Ga3AlAs3Sb (P3m1), (11-20) surface, 10.3 Å film by PBE+D4 => ionization potential (IP) 4.8 eV
(001)-oriented monoclinic BaTeO3 surface (P21/m), 6.8 Å thick film by PBEsol => ionization potential (IP) 5.2 eV
(11-20)-oriented trigonal ordered In0.5Ga0.5Sb surface (P3m1), 4.4 Å thick film by LDA => ionization potential (IP) 5.1 eV
(001)-oriented rutile GeO2 surface, 11.6 Å thick film by HSE06@PBE => ionization potential (IP) 8.3 eV
(11-20)-oriented rhombohedral MgPbSSe surface (R3m), 6.1 Å thick film by PBE0@PBE => ionization potential (IP) 5.4 eV
Mg2SnSiN4 (I-4), (100) surface, 11.8 Å film by TPSS => ionization potential (IP) 5.2 eV
(010)-oriented orthorhombic In2AlAs2Sb surface (Imm2), 8.6 Å thick film by HSE06 => ionization potential (IP) 5.1 eV
HfTiO4 (P21/c), (001) surface, 10.4 Å film by PBE => ionization potential (IP) 6.5 eV
(10-10)-oriented hexagonal SiC surface (P63/mmc), 5.0 Å thick film by PBEsol => ionization potential (IP) 5.9 eV [expt.: SiC (phase not stated): ionisation energy 6.5 eV (approximate value)]
ZrGeTe4 (Cmc21), (110) surface, 7.7 Å film by LDA => ionization potential (IP) 5.0 eV
(010)-oriented monoclinic SnGe2N4 surface (P21/m), 8.0 Å thick film by HSE06@PBE => ionization potential (IP) 6.6 eV
hexagonal gallium selenide GaSe (P-6m2), 2D sheet, 4L by HSE06@PBE => ionization potential (IP) 5.5 eV [expt.: GaSe (P-6m2): ionisation energy 5.4 eV (ultraviolet photoemission in ultrahigh vacuum)]
(10-10)-oriented rhombohedral lanthanum yttrium oxide LaYO3 surface (R32), 5.2 Å thick film by r2SCAN => ionization potential (IP) 4.2 eV
(10-10)-oriented wurtzite CdO surface, 6.3 Å thick film by PBE+D3(BJ) => ionization potential (IP) 5.9 eV
monoclinic cadmium zinc chloride Cd2ZnCl6 (C2/m), 2D sheet, 2L by HSE06@PBE => ionization potential (IP) 8.9 eV
(010)-oriented monoclinic Al5InP3As3 surface (Cm), 17.9 Å thick film by PBEsol => ionization potential (IP) 5.3 eV
(11-20)-oriented wurtzite SnC surface (P63mc), H-terminated 3.5 Å slab by PBE0@PBE => ionization potential (IP) 6.4 eV
WSeTe, 2D sheet by rSCAN (remark: doubtful) => ionization potential (IP) 5.6 eV
(100)-oriented orthorhombic TiGeO4 surface (Pmn21), 8.7 Å thick film by HSEsol => ionization potential (IP) 7.7 eV
(10-10)-oriented trigonal scandium aluminum oxide ScAl3O6 surface (P-3m1), 8.2 Å thick film by HSE06 => ionization potential (IP) 7.4 eV
(110)-oriented thortveitite-type Mg2As2O7 surface, 15.3 Å thick film by PBE+D3(BJ) => ionization potential (IP) 7.6 eV
rock-salt YbS (Fm-3m), (001) surface, 8.5 Å film by HSEsol (remark: 4f levels left out) => ionization potential (IP) 5.6 eV
(11-20)-oriented trigonal GaAlNAs surface (P3m1), 7.2 Å thick film by rSCAN => ionization potential (IP) 5.3 eV
rhombohedral ordered In0.5Ga0.5O (R3m), 2D sheet, 2L by LDA (remark: doubtful) => ionization potential (IP) 6.0 eV